PbGeSi6C6Sn2 in Pm by PET-OMAD-S (machine-learned potential) => ΘD (elastic) 401.3 K
ordered MgS0.8Te0.2(100) slab in I-4m2, 6.2-Å-thick slab by r2SCAN+rVV10 (remark: doubtful: it includes the strain energy of another functional's geometry) => surface energy γ 0.69 J/m2
monoclinic sodium azide(100) slab, 17.7-Å-thick slab by r2SCAN+D3(BJ) => theoretical min. direct gap 4.498 eV
CoAl (cobalt aluminide), (100) slab, thickness ≈ 8 Å, indices referred to the ordered cell by DFT-PBE => electron work function 4.34 eV
ordered WS1.5Te0.5 in P3m1, As(S) defect (site 3 of 3), 1 out of 12 by DFT (LDA) (remark: doubtful: it includes the strain energy of another functional's geometry) => substitution energy 1.83 eV
Ru9Rh in P-6m2, Pd(Ru) defect (site 4 of 5), 11.1% Pd doping by PBEsol+SOC => D(E) averaged from about 0.4 eV below to about 0.4 eV above EF 0.947 states/eV per atom
MgCd2Zn3O6 in Cm by DFT-PBEsol => formation energy from the elements -1.48 eV/atom
ordered Zr0.5Ti0.5Si2(110) slab in F222, 8.6-Å-thick slab by optB88-vdW => electron work function 4.16 eV
HgZnSSe in R3m, Cl(Se) defect, 14.3% Cl doping by DFT-PBE => a-axis length 4.169 Å, c 20.55 Å, average distance from the dopant site to its 4 nearest neighbors 2.846 Å, volume change per atom 2.436 %
Ag2NiSn in Pmn21, (100) surface, 6.8 Å film by DFT (r2SCAN) (remark: doubtful: it includes the strain energy of another functional's geometry) => surface energy γ 0.82 J/m2
Hf2PtCu, (110) slab, approx. thickness 9 Å, Zn instead of the outermost Cu by DFT-PBEsol => D(E) averaged from about 0.2 eV below to about 0.2 eV above EF 0.971 states/eV per atom
beta-gallium oxide(001) slab in C2/m, 17.1-Å-thick slab by DFT-PBE => surface energy γ 1.02 J/m2
Pt2Ni2GeSi3 in Pm, Va(Pt) (q = 0) defect (site 2 of 2), 32-atom host supercell, chemical potentials taken from the elemental phases by PW91 (remark: doubtful: it includes the strain energy of another functional's geometry) => E_form 1.53 eV
Sr2N in R-3m, (11-20) surface, 9.6 Å film by PET-MAD-S 1.6 (machine-learned potential) => surface energy γ 0.64 J/m2
TaCo2 in Fd-3m, Fe(Co) defect, 1 out of 16 by r2SCAN+rVV10 (remark: doubtful: it includes the strain energy of another functional's geometry) => substitution energy 0.11 eV
BiSbSe2Te in R3m by PBE+D3(BJ) (remark: without LO-TO splitting) => highest phonon wavenumber at q = 0 (without LO–TO splitting) 180 1/cm [measured: highest zone-centre phonon = 186.6 cm⁻¹ (5 K, polarised Raman scattering)]
TiTaC2 in R-3m, V substituting for Ti, 1 in 7 by DFT-PBE (remark: doubtful: it includes the strain energy of another functional's geometry) => substitution energy 1.22 eV
GeBiSbTe4 in R3m by rev-vdW-DF2 => volume per atom 31.8 A^3/atom
ullmannite nickel antimony sulfide(001) slab, 8.9-Å-thick slab by DFT-PBE => D(E) averaged from about 0.2 eV below to about 0.2 eV above EF 0.474 states/eV per atom
tetragonal yttrium oxyfluoride(100) slab, 9.5-Å-thick slab by DFT (r2SCAN) => surface energy γ 1.19 J/m2
ZrTi2NbN4 in R3m by DFT-PBEsol => a-axis length 3.065 Å, c 30.13 Å, density ρ 6.825 g/cm³, mean nearest-neighbor separation 2.151 Å, min. internuclear distance 2.107 Å
phenacite-type germanium nitride by PBE0@PBE => theoretical min. direct gap 4.036 eV
CuTaO3(11-20) slab in R-3c, 7.8-Å-thick slab by DFT-PBEsol => ionization potential 5.71 eV
epsilon-indium monoselenide, two-dimensional structure, number of layers: 2 by PBE+D3(BJ) => CBM depth below vacuum 4.61 eV [measured: InSe (layered, R3m): electron affinity = 4.45 eV (few layers)]
CoNiCu(100) slab in Imm2, 3.7-Å-thick slab by optB88-vdW (remark: doubtful: it includes the strain energy of another functional's geometry) => surface energy γ 2.62 J/m2
Ga2AlP3 in P3m1, Pb(Ga) defect (site 3 of 4), 1 out of 12 by DFT (r2SCAN) (remark: doubtful) => total spin moment ms of the cell 0.250 μ_B, largest atomic spin magnetic moment 0.027 μ_B
Ti3CN2(001) slab in Immm, 13.5-Å-thick slab by DFT-PBEsol => mean nearest-neighbor separation 2.070 Å, slab thickness between the outermost nuclei 11.88 Å, min. internuclear distance 2.006 Å
ZrWN2 in P3, Va(W) (q = 0) defect (site 3 of 3), 36-atom host supercell, chemical potentials taken from the elemental phases by LAK (remark: doubtful: it includes the strain energy of another functional's geometry) => E_form 3.10 eV
Mg2CdHg3Te6 in C2 by PET-MAD-S 1.6+D3(BJ) (machine-learned potential) => shear modulus (VRH average) 10.46 GPa, VRH-averaged elastic modulus E 28.88 GPa, maximum zone-centre vibrational frequency of the computational cell 264.9 1/cm, energy of mixing ΔE_mix (reference states: MgHg2Te3 and MgCd2Te3, both in space group I-4m2) -0.087 meV per atom, Hill-averaged Poisson ratio 0.380, longitudinal acoustic velocity (polycrystalline average) 2.958 km/s
Fe2Ni3(100) slab in C2/m, 7.2-Å-thick slab by DFT-PBE => surface energy γ 2.20 J/m2
ordered HfS1.25Se0.75 in Cm by MACE-MPA-0+D3(BJ) (machine-learned potential) => volume per atom 22.4 A^3/atom
HfGe2 (hafnium digermanide) in Cmcm, (001)-oriented surface, 5.6-Å-thick slab by DFT (r2SCAN) => electron work function 4.29 eV